Computed values

DFT-PBEsol gives ferroelectric orthorhombic ZrO<sub>2</sub> a computed band gap of 3.84 eV. Experiment gives ZrO2 (P21/c) a band gap of 5.5 eV.
DFT-PBEsol gives ZrGe2SiO8 in Cmmm a computed band gap of 2.11 eV.
HSE06@PBE gives a sheet of SnF4 in I4/mmm (2 layers) a computed band gap of 6.16 eV.
r2SCAN+rVV10 gives 2H-WS<sub>2</sub> in P6<sub>3</sub>/mmc, No. 194 (remark: doubtful: it includes the strain energy of another functional's geometry) a formation energy of -0.97 eV per atom. Measurements on it find a formation enthalpy of -259.41 kJ/mol (298 K).
DFT-PBE predicts that the (100) surface of MoSiO<sub>4</sub> in Cmmm, No. 65 (d<sub>slab</sub> = 6.3 Å) has a surface energy of 0.79 J/m².
vdW-DF-cx predicts that a sheet of In2SbBi in P4mm (2 layers) has a cleavage energy of 0.80 J/m².
DFT-PBE predicts that Y<sub>2</sub>CuAu in Fm-3m, No. 225 has a computed band gap of 0.00 eV.
r2SCAN0 predicts that substitutional P on the S site (site 1 of 2) in ordered AlTe0.25Se0.25S0.5 in P3m1, no. 156 (1 in 8) has a computed widest gap near the Fermi level of 1.167 eV, a computed gap between filled and empty levels of 0.353 eV and a largest spin moment on one atom of 0.231 μB.
DFT-PBEsol gives the (010) surface of Au<sub>2</sub>O<sub>3</sub> in Fdd2, No. 43 (d<sub>slab</sub> = 9.6 Å) an ionization energy of 6.61 eV.
DFT-PBE gives ScInSiGeO<sub>7</sub> in P1, No. 1 a volume of 12.6 Å³ per atom.
PBEsol+SOC gives the (11-20) surface of SrAlGe in P-6m2 (10.7 Å film) a computed band gap of 0.00 eV. Experiment gives bulk SrAlGe (P-6m2) a band gap of 0 eV (a metal, no gap).
HSEsol gives the (010) surface of wolframite-type ScTaO<sub>4</sub> (d<sub>slab</sub> = 11.4 Å) a computed smallest direct gap of 5.628 eV.
DFT-PBE gives Ta<sub>2</sub>CuAl in Pmmm, No. 47 a lowest optical phonon at the zone centre (negative if imaginary) of 74.56 cm⁻¹.
PBE+D3(BJ) predicts that a 2D form of Ga<sub>2</sub>TeSe in P-3m1, No. 164 (layer count 2) has an ionization energy of 5.36 eV.
DFT-PBEsol predicts that NbMoCr2N2 in P4mm has a density of states within about 0.2 eV of the Fermi level of 0.438 states/eV per atom.
DFT-PBE predicts that a neutral O vacancy (site 1 of 8) in Hf2TiGeO8 in Cm (36-atom cell) has a mean outward shift of the defect site's first shell of neighbours of -0.030 Å and a largest shift of a host atom of 0.105 Å.
optB88-vdW predicts that the (110) surface of MgLaAuAl in F-43m, No. 216 (d<sub>slab</sub> = 10.2 Å) has a density of states within about 0.2 eV of the Fermi level of 0.719 states/eV per atom.
DFT (LDA) predicts that CaMg<sub>7</sub>O<sub>2</sub>F<sub>12</sub> in Pm, No. 6 (remark: doubtful: the cell isn't fully relaxed) has a computed band gap of 4.87 eV.
DFT-PBEsol gives the (010) facet of ordered In0.25Ga0.25Al0.5N in Cm, no. 8 (8.1 Å film) a surface energy of 1.80 J/m².
RPBE predicts that the (100) surface of Li<sub>2</sub>Bi<sub>2</sub>Se<sub>3</sub>S in Imm2, No. 44 (d<sub>slab</sub> = 8.4 Å) (remark: doubtful: it includes the strain energy of another functional's geometry) has a surface energy of 0.21 J/m².
DFT-PBE gives BaPbGe<sub>2</sub> in C2/m, No. 12 a volume of 28.9 Å³ per atom.
DFT-PBEsol predicts that a (100) slab of GeTe (thickness ~12 Å, Cd replacing the outermost Ge atoms) has a mean distance to the nearest neighbour of 2.873 Å, a height between the outermost atoms of 9.275 Å and a distance from a replaced site to the nearest atom of the rest of the film of 2.863 Å.
SCC-DFTB+LJ (tight binding) predicts that a neutral lattice vacancy (V<sub>C</sub>) (site 1 of 2) in C in C2/m, No. 12 (36-atom supercell, elemental reference states) (remark: doubtful: it includes the strain energy of another functional's geometry) has a formation energy of 8.20 eV.
DFT-PBE predicts that Mg3Zn3SSe5 in Cm has a shortest distance between two atoms of 2.414 Å.